Simulation summary

r²SCAN+rVV10 run on Ge2WSe7 [P2] finished: formation energy = -0.33 eV/atom
PBEsol run on Sc2WCoOs4B2 [P4/mbm] finished: formation energy = -0.47 eV/atom
r²SCAN+rVV10 run on tin(IV) selenide [C2/m], non-spin-polarized finished: formation energy = -0.32 eV/atom [measured: SnSe2 (P-3m1): formation enthalpy = -125 kJ/mol, or -0.432 eV/atom (298 K)]
r²SCAN+rVV10 run on AgCu2SbO4 [Pm] finished: formation energy = -0.90 eV/atom
r²SCAN+U run on Sc2GaTiO5 [C2/m] finished: formation energy = -3.23 eV/atom
r²SCAN+rVV10 run on beta-gold monoselenide, non-spin-polarized finished: formation energy = -0.09 eV/atom [measured: AuSe (C2/m): formation enthalpy = -0.04668 eV/atom]
r²SCAN+rVV10 run on AuSbTeSe [P3m1] finished: formation energy = -0.04 eV/atom
r2SCAN run on nickel disilicide [Cmcm] finished: formation energy = 0.00 eV/atom [measured: NiSi2 (Fm-3m): formation enthalpy = -94.2 kJ/mol (298 K)]
r²SCAN+U run on CsFeO2 [P212121] finished: formation energy = -1.78 eV/atom
r2SCAN run on BaGa2TiO6 [R-3m] finished: formation energy = -2.71 eV/atom
r2SCAN run on Sc4MgFe2Ni [R3m] finished: formation energy = -0.08 eV/atom
r2SCAN run on BaLa2Ga2As4 [P21/c] finished: formation energy = -1.23 eV/atom
r2SCAN run on Zr3Ti2Mn3 [R3m] finished: formation energy = -0.07 eV/atom
r²SCAN+U run on Y2Cu2O5 [Pna21] finished: formation energy = -2.54 eV/atom [measured: formation enthalpy = -2210 kJ/mol (powder, 298.15 K)]
r²SCAN+rVV10 run on Rh2SbTe6 [R-3] finished: formation energy = -0.35 eV/atom
r2SCAN run on famatinite (Cu3SbS4) finished: formation energy = -0.31 eV/atom [measured: formation enthalpy = -248 kJ/mol, or -0.321 eV/atom (powder, 298 K, EMF)]
r²SCAN+rVV10 run on platinum carbide [P1] finished: formation energy = 0.07 eV/atom
r2SCAN run on BaYCuO3 [C2/m] finished: formation energy = -2.63 eV/atom
r²SCAN+U run on Mg4VO5 [R-3m] finished: formation energy = -2.86 eV/atom
r2SCAN run on Nb3Si2 [P4/mbm] finished: formation energy = -0.70 eV/atom
r2SCAN run on Zr3Mo2Co2Si2 [P-6m2] finished: formation energy = -0.47 eV/atom
r2SCAN run on Sr2La3Ti2V2N10 [I4/mmm] finished: formation energy = -1.56 eV/atom
r²SCAN+rVV10 run on NiAs2S4 [R-3m] finished: formation energy = -0.19 eV/atom
r²SCAN+rVV10 run on BiGeS4 [P2/c] finished: formation energy = -0.35 eV/atom
r2SCAN run on ScMnSi [Pnma] finished: formation energy = -0.68 eV/atom
r2SCAN run on Sr3YFe4Sn12 [Pm-3n] finished: formation energy = -0.17 eV/atom
r2SCAN run on MgZr(BO3)2 [P312] finished: formation energy = -3.00 eV/atom
r²SCAN+rVV10 run on Zn3Fe2Al4Te12 [Cm] finished: formation energy = -0.37 eV/atom
r²SCAN+U run on Na7GaCr10O20 [R3m] finished: formation energy = -2.26 eV/atom
r²SCAN+U+rVV10 run on CoMo2F12 [P-1] finished: formation energy = -2.56 eV/atom
r2SCAN run on FePd2Ag [P4/mmm] finished: formation energy = -0.04 eV/atom
r2SCAN run on Ca3CTe [C2/m] finished: formation energy = -0.79 eV/atom